sursassite Al₃H₃Mn₂O₁₄Si₃ by r²SCAN → mean atomic volume 9 A^3/atom [lab value: volume = 9.33 Å³/atom (diffraction)]
Ga₃Ge₂O₁₀Pr₃S₃ in P6̄2c by MS2 → mean atomic volume 15 A^3/atom
B2 LuPd by AM05 → mean atomic volume 20 A^3/atom [lab value: volume = 19.91 Å³/atom (diffraction)]
UB2 in P6/mmm by LAK → mean atomic volume 11 A^3/atom [lab value: volume = 11.28 Å³/atom (diffraction)]
hexagonal Fe₂P by r2SCAN0 → mean atomic volume 13 A^3/atom [lab value: volume = 11.42 Å³/atom (85 K, diffraction)]
Au₃Tm in Pmmn by r2SCAN0 → mean atomic volume 19 A^3/atom [lab value: volume = 18.83 Å³/atom (diffraction)]
Bi₄CsTe₆ in C2/m by revTPSS → mean atomic volume 37 A^3/atom [lab value: volume = 36.49 Å³/atom (293 K, diffraction)]
Ba6Ge25 in P4132 by r²SCAN → mean atomic volume 25 A^3/atom
I₅LaO₁₆V in P2₁/c by revPBE+D3 → mean atomic volume 15 A^3/atom [lab value: volume = 15.52 Å³/atom (293 K, diffraction)]
spinel ZnFe2O4 in Fd-3m by RPBE → mean atomic volume 11 A^3/atom [lab value: volume = 10.74 Å³/atom (diffraction)]
Na2MoO4 in Fd-3m by PBE+U → mean atomic volume 14 A^3/atom [lab value: volume = 13.50 Å³/atom (298 K, diffraction)]
Hf₅Sn₃ in P6₃/mcm by vdW-DF3-opt2 → mean atomic volume 22 A^3/atom [lab value: volume = 21.79 Å³/atom (diffraction)]
γ-CuTi-type AgZr by revPBE → mean atomic volume 21 A^3/atom [lab value: volume = 19.85 Å³/atom (diffraction)]
SnNb2O6 in C2/c by PBEsol → mean atomic volume 13 A^3/atom [lab value: volume = 12.87 Å³/atom (diffraction)]
hematite (Fe₂O₃) by revTPSS → mean atomic volume 10 A^3/atom [lab value: volume = 10.06 Å³/atom (diffraction)]
CaI₂ in P3̄m1 by r2SCAN+rVV10 → mean atomic volume 40 A^3/atom
KP₃Si₂ in C2/c by optB86b-vdW → mean atomic volume 22 A^3/atom [lab value: volume = 22.44 Å³/atom (296 K, diffraction)]
CrSi in P213 by rVV10 → mean atomic volume 12 A^3/atom [lab value: volume = 12.33 Å³/atom (diffraction)]
BNaO₈Si₃ in P1̄ by HSEsol → mean atomic volume 11 A^3/atom [lab value: volume = 11.33 Å³/atom (diffraction)]
Ca10Ge16B6O51 in Pba2 by HSEsol → mean atomic volume 11 A^3/atom
O₁₈Pb₂Se₅V₃ in Pnma by r2SCANh → mean atomic volume 15 A^3/atom [lab value: volume = 14.74 Å³/atom (293 K, diffraction)]
calcite-type CMnO₃ by B3LYP → mean atomic volume 11 A^3/atom [lab value: volume = 10.29 Å³/atom (295 K, diffraction)]
alpha-P₄S₃ by r2SCAN0 → mean atomic volume 27 A^3/atom [lab value: volume = 24.29 Å³/atom (diffraction)]
garnet-type Al₂Co₃O₁₂Si₃ by r2SCANh → mean atomic volume 9 A^3/atom [lab value: volume = 9.40 Å³/atom (diffraction)]
FHg in I4/mmm by HSE06+D3 → mean atomic volume 18 A^3/atom [lab value: volume = 18.25 Å³/atom (diffraction)]
B₃KO₉Zn₄ in P2/c by PBE → mean atomic volume 13 A^3/atom [lab value: volume = 12.70 Å³/atom (diffraction)]
CrS in C2/c by PBE → mean atomic volume 15 A^3/atom [lab value: CrS (P63/mmc): volume = 14.81 Å³/atom (diffraction)]
AlNbNi₂ in Fm3̄m by optB88-vdW → mean atomic volume 13 A^3/atom
η-AuSn₄ in Ccce by r2SCAN+D4 → mean atomic volume 25 A^3/atom [lab value: AuSn4 (Aea2): volume = 24.84 Å³/atom (diffraction)]
rock-salt RbI in Fm-3m by r2SCANh → mean atomic volume 51 A^3/atom [lab value: volume = 49.47 Å³/atom (diffraction)]
olivine S₄Tm₂Zn by SCAN → mean atomic volume 23 A^3/atom [lab value: volume = 23.21 Å³/atom (diffraction)]
LiZnPO4 in Cc by r²SCAN → mean atomic volume 12 A^3/atom [lab value: volume = 12.02 Å³/atom (diffraction)]